{"compound": "lithium bismuth oxide (LiBiO2)", "space_group": "Pnma", "method": "r2SCAN+D4", "magnetic moment [μB per atom]": 0.0}
{"compound": "Cs2NaTa(O2)4", "space_group": "I-42m", "method": "r2SCAN meta-GGA", "theoretical least direct gap [eV]": 3.66}
{"compound": "indium gallium oxide (InGaO3)", "space_group": "R3c", "method": "r2SCAN meta-GGA", "volume [Å³ per atom]": 11, "experiment": "InGaO3 (P63/mmc): volume 11.42 Å³/atom (diffraction)"}
{"compound": "intermetallic Li4Ni5Al9", "space_group": "P-3m1", "method": "DFT (PBEsol)", "magnetic moment [μB per atom]": 0.0}
{"compound": "CdSnSCl2", "space_group": "Cmcm", "system": "gap: HSE06, wavelength: 589, thickness: 500", "method": "an independent-particle absorption spectrum (r2SCAN, shifted to HSE06's gap)", "theoretical height of the onset of absorption above the band gap [eV]": 0.15, "refractive index at 589 nm": 2.33, "birefringence at 589 nm": 0.098}
{"compound": "KNb3S6", "space_group": "P-3m1", "method": "r2SCAN meta-GGA", "density [g/cm³]": 3.50, "energy above competing phases [meV/atom]": 39, "cohesive energy [eV/atom]": 5.15, "states at Fermi level [per eV per atom]": 0.39}
{"compound": "Rb2Ge2O5", "space_group": "C2/c", "method": "r2SCAN+rVV10", "formation energy [eV per atom]": -1.9}
{"compound": "barium magnesium aluminum silicide (BaMgAl2Si)", "space_group": "I4mm", "method": "DFT (PBEsol)", "resistivity at 300 K of a square wire 8 nm wide [μΩ cm]": 82.2}
{"compound": "rhombohedral LaAlO3", "space_group": "R-3c", "system": "start: r²SCAN", "method": "G₀W₀@r2SCAN", "least direct gap by G0W0 from r2SCAN [eV]": 6.16, "excess of the least direct gap over the band gap by G0W0 from r2SCAN [eV]": 0.11, "experiment": "band gap 5.6 eV (single crystal, optical measurement)"}
{"compound": "CsNaSe", "space_group": "P4/nmm", "system": "start: r²SCAN", "method": "G₀W₀@r2SCAN", "least direct gap by G0W0 from r2SCAN [eV]": 4.16, "excess of the least direct gap over the band gap by G0W0 from r2SCAN [eV]": 0.13}
{"compound": "ScZrCd2", "space_group": "Pm-3m", "method": "r2SCAN meta-GGA", "density [g/cm³]": 6.92, "energy above competing phases [meV/atom]": 26, "cohesive energy [eV/atom]": 3.17, "states at Fermi level [per eV per atom]": 0.60}
{"compound": "intermetallic CaAu5", "space_group": "P6/mmm", "method": "r2SCAN meta-GGA", "formation energy [eV per atom]": -0.4}
{"compound": "Zr5TlSb2", "space_group": "I4/mcm", "method": "r2SCAN+rVV10", "density [g/cm³]": 8.44, "energy above competing phases [meV/atom]": -9, "cohesive energy [eV/atom]": 5.37, "states at Fermi level [per eV per atom]": 0.55}
{"compound": "intermetallic SrIn2", "space_group": "P63/mmc", "method": "r2SCAN+rVV10, from the Fermi surface", "mean plasma frequency [eV]": 1.59}
{"compound": "potassium silver chloride (KAg2Cl3)", "space_group": "Immm", "method": "strained cells' stresses (r2SCAN+rVV10)", "longitudinal modulus, as AMSET was given it [GPa]": 42}
{"compound": "zinc aluminum sulfide (ZnAl2S4)", "space_group": "R-3m", "method": "r2SCAN+rVV10", "volume [Å³ per atom]": 20, "experiment": "ZnAl2S4 (Fd-3m): volume 17.88 Å³/atom (diffraction)"}
{"compound": "LiSbBr4", "space_group": "Pnna", "method": "r2SCAN+rVV10", "magnetic moment [μB per atom]": 0.0}
{"compound": "As2S3", "space_group": "Cmc21", "method": "r2SCAN+rVV10", "density [g/cm³]": 3.26, "cohesive energy [eV/atom]": 3.23, "experiment": "As2S3 (phase not stated): density 3.46 g/cm³, cohesive energy 3.32 eV per atom (heats of formation)"}
{"compound": "lithium palladium hydride (LiPdH)", "space_group": "P4/mmm", "method": "anisotropic Eliashberg theory in PBEsol", "superconducting temperature by anisotropic Eliashberg theory [K]": 1.4}
{"compound": "intermetallic Na2Hg3PbBi4", "space_group": "P4/mmm", "method": "r2SCAN+rVV10", "theoretical band gap [eV]": 0.0}
{"compound": "BiSbBr2", "space_group": "C2/m", "method": "HSE06 hybrid DFT", "theoretical band gap [eV]": 1.1}
{"compound": "intermetallic LaYSc", "space_group": "I4mm", "method": "r2SCAN meta-GGA", "magnetic moment [μB per atom]": 0.3}
{"compound": "ScAlCO", "space_group": "R-3m", "system": "temperature: 300", "method": "Boltzmann equation in r2SCAN", "mean lattice thermal conductivity in r2SCAN at 300 K [W/(m K)]": 17.3, "lattice thermal conductivity in its worst direction at 300 K by the Boltzmann equation in r2SCAN [W/(m K)]": 17.20, "ratio of the best direction's lattice thermal conductivity to the worst's at 300 K by the Boltzmann equation in r2SCAN": 1.01, "mean width of the phonons, as a share of their frequency, at 300 K by the Boltzmann equation in r2SCAN [%]": 2.2, "share of the lattice thermal conductivity that is tunnelling between modes at 300 K by the Boltzmann equation in r2SCAN [%]": 2}
{"compound": "HfCuSi2", "space_group": "P4/nmm", "method": "r2SCAN+rVV10, from the optical spectrum", "plasma energy of the free electrons [eV]": 4.57}